DFT results

Compound  Theory  Result  experimental value
scheelite GdLiF4  PBE0  elastic constant C33 155 GPa; elastic constant C44 38.6 GPa; elastic constant C66 27.4 GPa  -
cubic perovskite ZrCaO3  BEEF-vdW  lattice constant a 4.147 Å  a = 4.02 Å (diffraction)
siderite (FeCO3)  r2SCAN+rVV10  cohesive energy 5.71 eV per atom  -
geikielite (TiMgO3)  revPBE, under hydrostatic pressure  bulk modulus 148 GPa  bulk modulus = 161 GPa (single crystal, high-pressure single-crystal X-ray diffraction)